Computed values

Q: What does rev-vdW-DF2 give for Hf5SnN8 (space group F-43m)?
A: The calculated energy band gap is 0.92 eV.

Task: estimate the HSE12s result for La2TiN2Te2 (space group I4/mmm).
Answer: calculated minimum vertical band gap 0.508 eV

Task: estimate the r²SCAN result for trigonal La$_{6}$Co$_{2}$Pd (space group P-31m) (P-31m-type order, 67% pairs of dissimilar atoms).
Answer: DOS near E$_{F}$ (about ±0.4 eV) 1.013 states/eV per atom

Q: What does PBEsol give for tetragonal lanthanum nickel borocarbide (space group I4/mmm) (at the lattice parameters of UNi$_{2}$B$_{2}$C)?
A: The DOS near E$_{F}$ (about ±0.4 eV) is 0.441 states/eV per atom and the maximum phonon frequency at Γ (simulation cell) is 1212 cm⁻¹.

Q: What does LDA give for orthorhombic carbon diselenide (space group Pbcn) (at 2 gigapascals)?
A: The volume is 22.6 Å3/atom.

Q: What does DSH give for orthorhombic CaB$_{2}$Se$_{4}$ (space group Cccm)?
A: The calculated minimum vertical band gap is 2.760 eV.

Task: estimate the HSE06 result for alpha-silver gallium oxide (space group R-3m) (+1.5% (0001) biaxial strain).
Answer: cell length a 3.047 angstrom, c-axis lattice parameter 18.48 angstrom, theoretical density 7.027 g/cm^3, mean NN distance 2.036 angstrom, smallest first-neighbour distance of silver 2.095 angstrom and longest center-to-vertex distance in the Ag coordination polyhedron 2.095 angstrom
Experiment gives unstrained AgGaO2 (3-layer polytype, R-3m) a = 2.989, c = 18.534 Å (powder).

Task: estimate the PET-MAD-S 1.6 (machine-learned potential) result for monoclinic B$_{6}$P$_{5}$As (space group Cm).
Answer: formation energy from the elements -0.42 eV per atom